- cubic Hf3N4, under biaxial strain of +2% in the (111) plane: PET-MAD-S 1.6 (machine-learned potential) mean atomic volume 11 Å³/atom [measured: unstrained Hf3N4 (I-43d): volume = 10.75 Å³/atom (diffraction)]
- chalcopyrite AgAlS2 (I-42d): LDA mean atomic volume 20 Å³/atom [measured: volume = 20.80 Å³/atom (diffraction)]
- tetragonal Li3PS2Se2 (P-42_1m), Cmm2 site ordering, fraction of unlike pairs = 29%: PET-OMAD-S (machine-learned potential) (remark: doubtful: the cells may differ in a second way, such as a distortion that only some of them made, so their differences needn't come from the stated change) mean atomic volume 21 Å³/atom
- WMoO6 (Amm2), +1.5% biaxial strain in the (001) plane: rev-vdW-DF2 mean atomic volume 13 Å³/atom